{"formula": "Ge2N2O", "sg": "Cmc21", "case": "fixed Ti2N2O cell", "xc": "MACE-MPA-0 (machine-learned potential)", "modulus of rigidity (Hill average) [GPa]": 46.91, "E_VRH [GPa]": 110.0, "Poisson's ratio (Voigt–Reuss–Hill average)": 0.172, "aggregate compressional wave velocity VP [km s⁻¹]": 5.637, "S-wave velocity of the polycrystalline material [km s⁻¹]": 3.546, "Debye temperature from elastic constants [K]": 453.3}
{"formula": "ScPb2TaO6", "sg": "P4/mmm", "case": "started as P4/mmm", "xc": "r²SCAN", "heat of formation [eV/atom]": -2.58}
{"formula": "ordered Sn0.5Ge0.5Se2", "case": "sheet, in-plane εxx = εyy = -1.2%", "xc": "HSEsol", "remark": "doubtful: the step to a band edge, which was taken from another method's bands, may not hold here", "ionization potential [eV]": 6.16}
{"formula": "Ge5C3", "sg": "P-43m", "xc": "GGA-PBE", "B0 [GPa]": 121}
{"formula": "IrCo3", "sg": "P-6m2", "case": "(0001) biaxial strain, ε = +2%", "xc": "PET-OMat-S (machine-learned potential)", "strain-induced change in total energy [meV/atom]": 12.80, "direction-averaged in-plane stress σip (positive for tension) [GPa]": 8.095}
{"formula": "Fe2BSb", "sg": "P21", "xc": "GGA-PBE", "net spin moment [μ_B/atom]": 0.91}
{"formula": "NbWMoSi6", "sg": "Fmm2", "case": "(001) biaxial strain, ε = -2.4%", "xc": "r²SCAN", "longest center-to-vertex distance in the Nb coordination polyhedron [Å]": 2.646, "lattice strain perpendicular to the (001) planes [%]": 0.722}
{"formula": "ordered MoS1.5Se0.5", "sg": "P3m1", "case": "under uniaxial strain of -3% in the [0001] direction, other dimensions fixed", "xc": "GLLB-SC", "electron band mass [m₀]": 0.55}
{"formula": "TaNbC", "sg": "P3m1", "xc": "GGA-PBEsol", "average volume per atom [Å³/atom]": 13.7}
{"formula": "In2Te2S", "case": "sheet", "xc": "r²SCAN", "DOS near EF (about ±0.2 eV) [states/eV per atom]": 0.309}
{"formula": "alpha-AuTi3", "sg": "Pm-3m", "xc": "WC", "calculated E_gap [eV]": 0.00, "experiment": "AuTi3 (A15, Pm-3n): band gap = 0 eV (a metal, no gap)"}
{"formula": "InGaSTe", "sg": "Pm", "case": "+0.8% biaxial strain in the (001) plane", "xc": "GGA-PBE", "remark": "doubtful", "mh* (harmonic average over directions) [m₀]": 1.309}
{"formula": "L11 NiCu", "sg": "R-3m", "case": "-2.4% biaxial strain in the (0001) plane", "xc": "EAM (force field)", "strain-induced change in total energy [meV/atom]": 15.45, "direction-averaged in-plane stress σip (positive for tension) [GPa]": -9.689}
{"formula": "trigonal Cs3Sb2Cl9", "sg": "P321", "case": "(11-20) biaxial strain, ε = -0.75%", "xc": "GGA-PBE", "calculated E_gap [eV]": 2.39, "experiment": "unstrained Cs3Sb2Cl9 (P321): optical gap = 2.86 eV (single crystal, 295 K, UV-vis absorption edge)"}
{"formula": "Sr2VReO6", "sg": "Fm-3m", "xc": "AM05", "net spin moment [μ_B/atom]": 0.00}
{"formula": "ScGaMgO4", "sg": "R3m", "case": "+4.5% biaxial strain in the (10-10) plane, other dimensions held", "xc": "GGA-PBE", "electron band mass [m₀]": 0.38}
{"formula": "MgCuSSe", "sg": "P3m1", "xc": "GGA-PBE", "DOS near EF (about ±0.2 eV) [states/eV per atom]": 0.565, "average vF [10⁵ m/s]": 3.307}
{"formula": "Na2KBiF6", "sg": "Fm-3m", "xc": "PET-MAD-S 1.6 (machine-learned potential)", "remark": "without LO-TO splitting", "ω_max(Γ) [1/cm]": 494}
{"formula": "SnSO5", "sg": "Pnma", "xc": "GGA-PBE", "average volume per atom [Å³/atom]": 15.6}
{"formula": "GeSiO4", "sg": "P321", "xc": "r²SCAN", "electron band mass [m₀]": 0.57}
{"formula": "KFe2As2", "sg": "I4/mmm", "xc": "GGA-PBE", "net spin moment [μ_B/atom]": 0.35}
{"formula": "ordered Hf0.5Zr0.5GeO4", "sg": "I-4", "case": "(001) biaxial strain, ε = -1.5%", "xc": "GGA-PBEsol", "average volume per atom [Å³/atom]": 10.2}
{"formula": "Ag2Cu2Al3", "sg": "I4mm", "case": "(001) biaxial strain, ε = -0.5%", "xc": "r²SCAN", "DOS near EF (about ±0.2 eV) [states/eV per atom]": 0.181, "strain-induced change in total energy [meV/atom]": 0.223, "direction-averaged in-plane stress σip (positive for tension) [GPa]": -0.519}
{"formula": "TiSn2SiO8", "sg": "P-1", "case": "on the lattice of TiSn2GeO8", "xc": "MS2", "calculated min. direct gap [eV]": 2.425}